orthorhombic tin monoselenide (Pnma) by HSEsol -> enthalpy of formation -0.45 eV/atom [observed: formation enthalpy -89.96 kJ/mol]
NaIn(TeO3)2 (Pbca) by r2SCAN+D4 -> a-axis lattice constant 8.251 Å, lattice parameter b 13.580 Å, cell length c 10.638 Å [observed: a = 8.265, b = 13.568, c = 10.673 Å (298 K, diffraction, on the paper's own axes)]
zinc-blende indium(III) antimonide (F-43m) by HSEsol -> enthalpy of formation -0.20 eV/atom [observed: formation enthalpy -29.3 kJ/mol (zincblende, 298 K)]
intermetallic GdPd3 (Pm-3m) by r2SCAN+D3 -> spin moment of gadolinium 7.01 μ_B
Pb2MnO4 (lead manganese oxide) (P-42_1c) by rVV10 (remark: in its own antiferromagnetic order) -> net magnetic moment μ 0.00 Bohr magnetons per atom
SrGe2 (P-3m1) by BLYP -> V/N 27.6 Å^3/atom [observed: volume 25.11 Å³/atom (diffraction)]
hexagonal close-packed terbium metal by PBEsol (remark: 4f moments left out) -> net magnetic moment μ 0.00 Bohr magnetons per atom [observed: saturation moment per atom 9.33 μB (observed saturation moment)]
infinite-layer LaNiO2 by r2SCAN -> C66 89.8 GPa
Ba2BiFeS5 (barium bismuth iron sulfide) (Pnma) by r2SCAN+D4 -> spin moment of iron 3.47 μ_B [observed: ordered moment 3.78 μB (orthorhombic Pnma, for Fe, neutron powder diffraction)]
alpha-zirconium (P6_3/mmc) by PBE+D3 -> B0 99 GPa [observed: bulk modulus 91 GPa (polycrystal, crystal bar)]
chalcopyrite zinc tin arsenide, using the r2SCAN-rVV10 relaxed structure by r2SCAN+rVV10 with independent particles and HSE06's gap (remark: at long wavelengths) -> refractive index (RI) 3.52, birefringence 0.0283
alpha-CoI2 (P-3m1) by rev-vdW-DF2 -> a-axis lattice constant 3.869 Å, cell length c 6.266 Å [observed: a = 3.96 Å]